DFT results

Pb6Zn2TeSSe6 in I4mm
functional: r2SCAN
calculated minimum direct energy gap: 0.393 eV

Ba₃OP₂Zn in P4/mmm, at 3 GPa
functional: ωB97X
calculated minimum direct energy gap: 5.617 eV

Ba₂O₈SrTa₂ in R3̄m
functional: GW (G₀W₀@r2SCAN)
calculated minimum direct energy gap: 6.121 eV

ordered LaBiO₂I₁.₅Br₀.₅ in I4mm
functional: HSE06+D3
calculated minimum direct energy gap: 2.977 eV

BaTl2Se2O8 in R-3m
functional: HSE06
calculated minimum direct energy gap: 5.684 eV

O₆SeY₂ in I4̄2m, -3% biaxial strain in the (110) plane
functional: GLLB-SC
calculated minimum direct energy gap: 6.184 eV

AlAs₄BGa₄Sb₂ in Cm
functional: HSE06
calculated minimum direct energy gap: 1.140 eV
harmonic mean of the directional hole effective masses: 0.155 m₀

Mg₂O₄SnZn in P2/m, at 16 GPa
functional: HSE06
calculated minimum direct energy gap: 1.601 eV
harmonic mean of the directional hole effective masses: 0.696 m₀

InGa7Te3Se5 in P3m1, +3% biaxial strain in the (0001) plane
functional: r2SCAN50
calculated minimum direct energy gap: 2.667 eV

GeMg₂O₄ in Fd3̄m, at 10 GPa
functional: DD-RSH-CAM
calculated minimum direct energy gap: 7.738 eV
measured: GeMg2O4 (spinel, Fd-3m): optical gap 5.1 eV (film, spectroscopic ellipsometry)

Pb₅Se₆Sn in P3̄m1, +3% biaxial strain in the (11-20) plane
functional: r2SCAN
calculated minimum direct energy gap: 0.523 eV

chalcopyrite AgGaS2 in I-42d, -1.6% biaxial strain in the (110) plane
functional: GLLB-SC
calculated minimum direct energy gap: 2.380 eV
measured: unstrained AgGaS2 (I-42d): band gap 2.7 eV (77 K, photoluminescence excitation)

Rb2CsRhF6 in Fm-3m
functional: HSE06
calculated minimum direct energy gap: 4.814 eV

C₄H₉NO₄Se in Pc, at 4.5 GPa
functional: TASK
calculated minimum direct energy gap: 4.507 eV

ordered Cd₀.₄Zn₀.₆Se in I4̄m2
functional: HSE06
calculated minimum direct energy gap: 1.902 eV

ordered Mg₀.₈Zn₀.₂Se in R3m
functional: HSE06
calculated minimum direct energy gap: 3.054 eV

C14H14N4O4 in P-1, +3% biaxial strain in the (001) plane, other dimensions held
functional: DD-r2SCANH
calculated minimum direct energy gap: 5.059 eV

La₂RbSe₄Tl in P6̄m2
functional: HSE06
calculated minimum direct energy gap: 3.259 eV
harmonic mean of the directional hole effective masses: 0.973 m₀

Br₅STaTl₂ in I4mm
functional: HSE06
calculated minimum direct energy gap: 2.722 eV

AlLu₂O₆Sc in C2/m, +3% uniaxial strain along [010]
functional: DD-r2SCANH
calculated minimum direct energy gap: 6.565 eV

BaHfSe₃ in I4/mcm
functional: RS-DDH
calculated minimum direct energy gap: 1.474 eV

Bi₃S₂SbTe₄ in R3m
functional: TPSSh
calculated minimum direct energy gap: 1.065 eV

Ga4PAsSb2 in I-42m
functional: GW (G₀W₀@HSE06)
calculated minimum direct energy gap: 1.283 eV

AgAlS₂ in P3m1, +3% shear strain between [1-100] and [0001]
functional: DD-RSH-CAM
calculated minimum direct energy gap: 3.043 eV
measured: unstrained AgAlS2 (I-42d): band gap 3.13 eV (single crystal, room-temperature gap)

C₂Ca in I4/mmm
functional: GW (G₀W₀@LDA)
calculated minimum direct energy gap: 4.242 eV

C₃H₉ClSi in P2₁/m
functional: HSE06+D3
calculated minimum direct energy gap: 7.241 eV

Te₂W in P6̄m2, -1.5% biaxial strain in the (0001) plane
functional: TASK
calculated minimum direct energy gap: 1.360 eV

Al₃As₂BP₂ in Pm
functional: LDA
calculated minimum direct energy gap: 0.597 eV

CsCl-type SrTe in Pm3̄m, at 3 GPa
functional: LDA
remark: doubtful: the gap is so narrow that the bands may be crossed or inverted
calculated minimum direct energy gap: 0.043 eV
measured: SrTe (Fm-3m) at ambient pressure: smallest direct gap 3.6 eV (optical spectroscopy)

Cu3AgGa2Al2Te8 in C2, +1.6% biaxial strain in the (001) plane, other dimensions held
functional: r2SCAN
calculated minimum direct energy gap: 0.353 eV

O₆Si₂Sn in C222, +1.2% biaxial strain in the (001) plane
functional: PBEsol
calculated minimum direct energy gap: 3.289 eV

AgCNS in C2/c, +4.5% shear strain between [100] and [010]
functional: CAM-B3LYP
calculated minimum direct energy gap: 6.824 eV